First-principles data

Pb1 Se1 Te1 Zn1 (space group Pmm2), on the lattice of CdZnSeTe by PBE+D3(BJ) (remark: without LO-TO splitting) => highest zone-center phonon frequency 176 cm⁻¹
TaNbC2 (space group P-6), +2.25% uniaxial strain along [0001] by PBE => density of states within about 0.4 eV of the Fermi level 0.542 states/eV per atom, energy relative to the unstrained cell 5.851 meV/atom, uniaxial stress, positive in tension 7.846 GPa
As1 Ga1 La1 (space group I-4m2), -1% biaxial strain in the (100) plane by PBE+D3(BJ) => density of states within about 0.2 eV of the Fermi level 0.289 states/eV per atom, energy relative to the unstrained cell 0.955 meV/atom, mean in-plane stress, positive in tension -0.810 GPa
zinc-blende BP (space group F-43m) by PBE+D3(BJ) => volume 11.5 Å³ per atom [measured: volume 11.68 Å³/atom (diffraction)]
bismuth chloride, two-dimensional crystal, -0.8% uniaxial strain in its plane, at right angles to a shortest lattice vector by LDA => energy relative to the unstrained cell 0.045 meV/atom, uniaxial stress, positive in tension -0.033 N/m
CaMnSe2 (space group I41/amd) by PBE (remark: doubtful) => hole mass (harmonic mean over directions) 0.551 m_e, largest spin moment on one atom 4.332 μB
rock-salt ZnO (space group Fm-3m), +1% biaxial strain in the (111) plane by LDA => theoretical smallest direct gap 2.435 eV [measured: unstrained ZnO (hexagonal, P63mc): band gap 3.35 eV]
Co7 Mo4 Nb2 (space group R3m) by MACE-MPA-0 (machine-learned potential) => formation energy -0.09 eV per atom
Co1 Ni1 Ru1 Si6 (space group P3m1), -1.5% biaxial strain in the (0001) plane by LDA => density of states within about 0.2 eV of the Fermi level 0.374 states/eV per atom
ordered Mg0.25Zn0.75O (space group Pmm2) by rigid-ion Morse (force field) => volume 11.8 Å³ per atom
ordered TiS0.5Se1.5 (space group P3m1) by PBE+D3(BJ) => elastic constant C33 56.60 GPa, elastic constant C44 21.22 GPa
B1 N2 Sc1 (space group P3m1), on the lattice of AlBN2 by PBEsol (remark: doubtful) => mean electron effective mass 0.57 electron masses
8H-zinc sulfide, -1.5% biaxial strain in the (0001) plane by PBEsol => energy relative to the unstrained cell 4.692 meV/atom, mean in-plane stress, positive in tension -2.479 GPa
LaCrGe3 (space group P63/mmc), +3% biaxial strain in the (10-10) plane by LDA => net magnetic moment 0.25 μB per atom [measured: unstrained LaCrGe3 (hexagonal, P63/mmc): saturation moment per atom 0.24 μB (magnetization)]
SnReO5 (space group Amm2) by PBEsol => net magnetic moment 0.07 μB per atom
arsenic triiodide (space group R-3), at 0.5 GPa by PBEsol+D3 => mean electron effective mass 0.51 electron masses
Mg2Sn2GeO8 (space group C2/m) by PBE => lattice constant a 11.85 Å, lattice constant b 3.141 Å, lattice constant c 9.964 Å, density 5.095 g/cm³, mean distance to the nearest neighbour 1.982 Å, β of the conventional cell 121.2 °
ZnGeCS (space group Pmm2) by PBEsol => lattice constant a 3.342 Å, lattice constant b 3.563 Å, lattice constant c 5.193 Å, density 4.889 g/cm³, mean distance to the nearest neighbour 2.066 Å
Ba1 Ca1 Nb2 O6 (space group P4/mmm) by PBEsol => density of states within about 0.2 eV of the Fermi level 0.235 states/eV per atom
As1 H1 Sr2 (space group P4/mmm), -1% biaxial strain in the (001) plane by PET-OMAD-S (machine-learned potential) => energy relative to the unstrained cell 1.704 meV/atom, mean in-plane stress, positive in tension -1.077 GPa
carbon, two-dimensional crystal, -2% uniaxial strain in its plane, at right angles to a shortest lattice vector by PBEsol (remark: doubtful: the k-mesh, or the interpolation on it, may be too coarse; without LO-TO splitting) => highest zone-center phonon frequency 1640 cm⁻¹
B2 ScRu (space group Pm-3m), +1.5% biaxial strain in the (001) plane, other dimensions held by CHGNet 0.3.0 (machine-learned potential) => lowest optical phonon at the zone centre (negative if imaginary) 53.08 cm⁻¹
I1 In2 P1 (space group P-6m2), at 1 GPa by revPBE => theoretical smallest direct gap 0.311 eV
Al3 Ga1 Mg2 O8 (space group Cm), -2.4% uniaxial strain along [010] by PBEsol => mean electron effective mass 0.33 electron masses
Mo3 Re1 S8 (space group Imm2), -1% biaxial strain in the (010) plane by PBE+D3(BJ) => density of states within about 0.4 eV of the Fermi level 0.233 states/eV per atom, energy relative to the unstrained cell 2.634 meV/atom, mean in-plane stress, positive in tension -2.372 GPa
Ba2PbHfO6 (space group P4/mmm) by r²SCAN => mean electron effective mass 0.18 electron masses
Bi1 O3 Ru1 (space group R3c), -1.5% biaxial strain in the (0001) plane by r²SCAN => volume 12.2 Å³ per atom
Ag1 Co5 Cu2 (space group Pm), +1.6% biaxial strain in the (100) plane, other dimensions held by PBE => density of states within about 0.2 eV of the Fermi level 1.051 states/eV per atom, spin polarisation near the Fermi level -72.46 %, largest spin moment on one atom 1.745 μB, mean in-plane stress, positive in tension 5.364 GPa
Hf2 N3 Nb1 (space group I4/mmm) by r²SCAN (remark: doubtful: it includes the strain energy of another functional's geometry) => formation energy -1.70 eV per atom
2H-CuInO2 (space group P63/mmc) by r2SCAN+rVV10 => lowest optical phonon at the zone centre (negative if imaginary) 35.99 cm⁻¹
ordered Ga0.5Al0.5As (space group P3m1) by PBE => bulk modulus 65 GPa
ordered InP0.875As0.125 (space group Fmm2) by PBEsol => longest distance from In to its first shell of neighbours 2.620 Å